[DFT (LDA)] cubic gallium antimonide: volume = 27.8 A^3/atom
[DFT-PBE] hexagonal indium(III) arsenide (P63/mmc, hexagonal): volume = 24.3 A^3/atom; vs lab value: InAs (F-43m): volume = 27.79 Å³/atom (diffraction)
[DFT-PBE] cubic AlNi2W (Fm-3m, cubic), at 8 gigapascals: volume = 12.5 A^3/atom
[DFT-PBEsol] monoclinic VTiNb2S8 (Cm, monoclinic): volume = 20.7 A^3/atom
[MACE-MPA-0 (machine-learned potential)] orthorhombic Pb8HgAu (C222, orthorhombic): volume = 31.2 A^3/atom
[PET-OMat-S (machine-learned potential)] monoclinic MoTa5C6 (C2/m, monoclinic): volume = 11.1 A^3/atom
[DFT (LDA)] trigonal W2SSeTe2 (P3m1, trigonal), at 0.5 gigapascals: volume = 20.6 A^3/atom
[PET-OMat-S (machine-learned potential)] trigonal copper iron selenide (P3m1, trigonal), biaxially strained by +1.5% in the (0001) plane: volume = 21.8 A^3/atom; vs lab value: unstrained CuFeSe2 (P-42c): volume = 21.12 Å³/atom (diffraction)
[DFT-PBEsol] orthorhombic Hg3Cd2Se2Te3 (Imm2, orthorhombic), biaxially strained by -1.5% in the (001) plane: volume = 31.8 A^3/atom
[SevenNet-0+D3(BJ) (machine-learned potential)] hexagonal VBiC2 (P63mc, hexagonal), biaxially strained by +2.4% in the (0001) plane (remark: doubtful: it relaxed to a cell whose proportions differ from the given one's by over 8%): volume = 15.0 A^3/atom
[revPBE+D3(BJ)] trigonal AlBN2 (P-3m1, trigonal), at 3 gigapascals: volume = 10.7 A^3/atom
[PBEsol+D3] tetragonal Mg2RbAsSe (I-4m2, tetragonal): volume = 31.6 A^3/atom
[DFT (LDA)] MgZnO2 (P-1): volume = 9.2 A^3/atom
[PET-MAD-S 1.6 (machine-learned potential)] β-Ti3Au (Pm-3n), +0.8% biaxial strain in the (001) plane: volume = 16.8 A^3/atom; vs lab value: unstrained Ti3Au (Pm-3n): volume = 16.54 Å³/atom (diffraction)
[DFT-PBEsol] cubic GaCu3N (Pm-3m, cubic), at 2.5 gigapascals: volume = 11.8 A^3/atom
[DFT-PBE] rhombohedral TaBGe2 (R3m, rhombohedral): volume = 16.3 A^3/atom